[PET-OMAD-S (machine-learned potential)] ordered GaP₀.₂₅As₀.₅Sb₀.₂₅ in I4̄2m, no. 121, at the lattice parameters of In₄PAs₂Sb: lowest optical phonon at the zone centre (negative if imaginary) = 79.67 cm⁻¹
[GGA-PBE] ordered Mg₀.₂Zn₀.₈S in R3m, no. 160, (0001) biaxial strain, ε = +2%: hole mass (harmonic mean over directions) = 0.476 m_e
[GGA-PBE] Pt₅Pd₃ in I4/mmm, no. 139, at the lattice parameters of Ni₅Pd₃: mean distance to the nearest neighbour = 2.608 Å, mean distance from the Pt site to its 12 nearest neighbours = 2.622 Å
[GW (G0W0 from PBE)] ordered Al₀.₅Ga₁.₅O₃ in Cm, no. 8: calculated smallest direct gap = 4.809 eV [lab value: Al0.5Ga1.5O3 (alloy, monoclinic beta, C2/m): band gap = 5.15 eV (film, XPS energy loss onset)]
[SevenNet-0 (machine-learned potential)] Nb2AsP in Imm2, +2% uniaxial strain along [001]: energy relative to the unstrained cell = 2.454 meV/atom, uniaxial stress, positive in tension = 2.235 GPa
[LDA] SnGaGe2 in Pmm2: mean Fermi velocity = 10.80 10⁵ m/s
[GGA-PBE] MoY₂N₂O₂ in P6̄m2, no. 187, at p = 2.5 GPa: volume = 13.6 Å³ per atom
[PW91] BiLuO₃ in I4/mcm, no. 140: calculated band gap = 0.00 eV
[GGA-PBE] YCI, 2D sheet, uniaxial ε = +1% along the shortest lattice translation: transverse strain in the plane = -0.151 %
[r2SCANh] ordered GaTe₀.₅Se₀.₅ in R3m, no. 160 (remark: doubtful: the step to a band edge, which was taken from another method's bands, may not hold here): calculated smallest direct gap = 0.925 eV [lab value: GaTe0.5Se0.5 (alloy, monoclinic, C2/m): band gap = 1.8 eV (nanostructure, photoluminescence)]
[GGA-PBEsol] Al₅InP₆ in P3m1, no. 156: volume = 21.2 Å³ per atom
[RPBE] HfS2, sheet: ionization potential = 6.43 eV
[PET-OMAD-S (machine-learned potential)] Mo₂TiNbSi₈ in Pm, no. 6 (remark: without LO-TO splitting): highest zone-center phonon frequency = 409 cm⁻¹
[MACE-MPA-0 (machine-learned potential)] CrNbSe₂ in P6̄m2, no. 187, (101̄0) biaxial strain, ε = +1% (remark: not the ground state): volume = 22.7 Å³ per atom
[GGA-PBE] Sc2AlN3 in Immm: density = 4.147 g/cm³, mean distance to the nearest neighbour = 2.141 Å, lattice constant a = 3.085 Å, lattice constant b = 4.466 Å, lattice constant c = 9.237 Å, mean distance from the Al site to its 6 nearest neighbours = 2.149 Å
[MACE-MPA-0 (machine-learned potential)] CaCo2O4 in Cmcm, -2.25% biaxial strain in the (001) plane: energy relative to the unstrained cell = 5.326 meV/atom, mean in-plane stress, positive in tension = -3.465 GPa